First-principles data

MACE-MPA-0 (machine-learned potential) gives monoclinic BaPbTi2O6 (Cm) a volume of 13.3 Å3/atom.

HSE06+D3 gives triclinic C8H8OSe2 (P-1) a volume of 11.1 Å3/atom.

WC gives Sr3PSb (Pmmn) an onset energy of strong light absorption (abs. coeff. 10/μm) of 1.617 eV, a reflectance at 589 nm of 39.87 %, an index of refraction at 589 nm of 3.738, an optical constant k at λ = 589 nm of 1.555, an index of refraction at 193 nm of 1.137 and an optical constant k at λ = 193 nm of 1.660.

HSE06 gives MnNi4 (I4/m) a magnetization M of 1.38 μB per atom. When Ni0.8Mn0.2 (alloy) is measured, the saturation moment per atom is 0.43 μB (96 K, at elevated temperature, not extrapolated to 0 K, magnetization).

HSE06 predicts that Mg4Sc6HfZr (I4/mmm) (-1% biaxial strain in the (001) plane) has a volume of 23.5 Å3/atom.

PBEsol predicts that triclinic Li4Bi2Al2Se3S5 (P1) (on the lattice of Li4Tl2Al2Se3S5) has a hole eff. mass (directional harmonic avg.) of 0.919 m₀.

PET-OMat-S (machine-learned potential) predicts that RbMnBiCl6 (P312) has a volume of 33.7 Å3/atom.

r²SCAN0 gives ZrSn2S4Se2 (C2/m) (+3% biaxial strain in the (001) plane, other dimensions held) a theoretical bandgap of 1.97 eV.

PBEsol gives triclinic CoNi2Al8 (P-1) (remark: doubtful: it relaxed to a cell whose proportions differ from the given one's by over 8%; without LO-TO splitting) a highest-frequency Γ mode without LO–TO splitting of 408 cm^-1.

r²SCAN predicts that tetragonal Cs2NiBrCl5 (I4mm) (remark: doubtful) has an electron band mass of 1.10 m₀.

MACE-MPA-0 (machine-learned potential) gives orthorhombic Sc4Ga3Ge (Pmm2) a volume of 19.9 Å3/atom.

vdW-DF2 predicts that YZrTiNi9 (R3m) (+2% biaxial strain in the (0001) plane) has a theoretical bandgap of 0.00 eV.

LDA predicts that monoclinic silicon diselenide (SiSe2) (P21/c) has a volume of 25.4 Å3/atom. In the lab, SiSe2 (Ibam) shows a volume of 28.25 Å³/atom (diffraction).

HSE06 gives orthorhombic Ca3ScNSb2 (Immm) (-0.5% uniaxial strain along [010]) a theoretical min. direct gap of 0.818 eV, an energy relative to the unstrained structure of 0.285 meV atom⁻¹ and a uniaxial normal stress (compression negative) of -0.655 GPa.

PET-OMAD-S (machine-learned potential) predicts that rhombohedral Sn5C2Ge3 (R3m) has a min. optical phonon freq. at Γ (imag. as negative) of 27.12 cm^-1.

PBEsol gives orthorhombic Ba4NiBiO8 (Cmmm) an electronic density of states near the Fermi level (within about 0.4 eV) of 0.233 states/eV per atom.